First-principles data

formula; space group; system; theory; volume [Å³/atom]; experiment
monoclinic FeNi2P2; C2/m; -; DFT-r2SCAN; 12; -
InAlP2S8; P222; -; rev-vdW-DF2; 27; -
tetragonal lithium hexafluorozirconate; P4_2/mnm; -; DFT-r2SCAN; 12; Li2ZrF6 (P-31m): volume 11.12 Å³/atom (diffraction)
ScF3; Pnma; -; DFT-PBEsol; 11; ScF3 (Pm-3m): volume 16.15 Å³/atom (300 K, diffraction)
orthorhombic Ba3NbSb3O; Pnma; -; r2SCAN+rVV10; 36; -
rhombohedral Ta2SiTe2; R3m; -; DFT-PBEsol; 22; -
trigonal In3Se2Cl5; P3; -; HSE06+D3; 26; -
NaCl3; R-3m; -; DFT-r2SCAN; 29; -
orthorhombic EuCl5; Cmmm; -; r2SCAN+rVV10; 28; -
rhombohedral Ba2C6As; R-3m; -; r2SCAN+rVV10; 17; -
tetragonal Tl4GeO4; I-4; -; DFT-r2SCAN; 22; -
CaLaH5; R-3m; -; DFT-r2SCAN; 12; -
monoclinic CsNaBe2Cl6; C2/c; -; r2SCAN+rVV10; 25; -
(NO2)(ClF2); P2/m; -; r2SCAN+D4; 15; -
hexagonal BaIr2; P6/mmm; -; r2SCAN+rVV10; 26; -
LuAu2Si2; I4/mmm; -; DFT-r2SCAN; 18; -
TiNbSbO6; Cc; -; DFT-r2SCAN; 12; -
cubic Cu3NbPdTe4; P-43m; -; DFT-r2SCAN; 25; -
rhombohedral CaYSe2; R-3m; -; DFT-r2SCAN; 25; -
Cs3Sn2Br9; Pnma; -; r2SCAN+rVV10; 36; -
hexagonal KNbSe2; P6_3/mmc; -; r2SCAN+rVV10; 23; volume 22.34 Å³/atom (diffraction)
orthorhombic Li2VO2N; Cmc2_1; -; r2SCAN+rVV10; 11; -
monoclinic FeSbTe; P2_1/c; nonmagnetic calculation; DFT-r2SCAN; 20; -
trigonal RbNa(BF4)2; P-3; -; DFT-r2SCAN; 15; -